* Cr3Nb4 (P6/mmm): PET-OMat-S (machine-learned potential) cell volume per atom 15.6 Å^3/atom
* MgFr2SeS (Ima2): MS-PBEl cell volume per atom 38.9 Å^3/atom
* RuTaTi4 (C2/m): DFT-PBEsol cell volume per atom 15.8 Å^3/atom
* Ga2RuCa (Pnma): PET-OMAD-S (machine-learned potential) cell volume per atom 18.4 Å^3/atom
* CuAl2-type In2Cu (I4/mcm): vdW-DF cell volume per atom 22.5 Å^3/atom
* PtSSe (P-3m1): rev-vdW-DF2 cell volume per atom 20.0 Å^3/atom
* Ga2Mg6N (Fm-3m): DFT-PBEsol cell volume per atom 17.5 Å^3/atom
* Rh2NiAl3 (P2/m): hybrid DFT (HSE06) cell volume per atom 12.8 Å^3/atom
* Re2STe3 (P-1): r2SCAN+D3(BJ)-ATM cell volume per atom 24.1 Å^3/atom
* CoW (P-1): MACE-MPA-0 (machine-learned potential) cell volume per atom 12.9 Å^3/atom
* TiHf3P5 (Cm): DFT (r2SCAN) cell volume per atom 18.9 Å^3/atom
* RhIr4Nb5 (P4/mmm): DFT (r2SCAN) cell volume per atom 15.8 Å^3/atom
* Lu4Na4SeS7 (R3m): DFT (r2SCAN) cell volume per atom 21.9 Å^3/atom
* palmierite-type Ba3Nb2O8 (R-3m): DFT-PBEsol cell volume per atom 17.0 Å^3/atom; vs expt.: volume 17.29 Å³/atom (diffraction)
* K2NiF4-type calcium orthogermanate: hybrid DFT (HSE06) cell volume per atom 11.7 Å^3/atom; vs expt.: Ca2GeO4 (Pnma): volume 14.46 Å³/atom (295 K, diffraction)
* Ni8Zr3HfMg4 (I4/mmm): DFT (r2SCAN) cell volume per atom 15.0 Å^3/atom
* BeLiN (P2_1/c): N12 cell volume per atom 8.2 Å^3/atom; vs expt.: volume 8.58 Å³/atom (diffraction)
* Y2OI2 (C2/m): r2SCAN+D3(BJ) cell volume per atom 29.1 Å^3/atom
* AlAg2Y3 (P4/mmm): PET-OMAD-S (machine-learned potential) cell volume per atom 22.9 Å^3/atom
* Hg2Mo2NiIr3 (I4mm): PET-OMat-S (machine-learned potential) cell volume per atom 15.9 Å^3/atom
* Pd2Nb (Immm): PET-OMAD-S (machine-learned potential) cell volume per atom 15.3 Å^3/atom
* Ir4Pt2AlCo5 (I4/mmm): DFT (r2SCAN) (remark: doubtful) cell volume per atom 13.2 Å^3/atom
* Zr2IrGa3 (R-3m): DFT-PBEsol cell volume per atom 16.4 Å^3/atom
* SrScP (P4/nmm): DFT-PBEsol cell volume per atom 27.1 Å^3/atom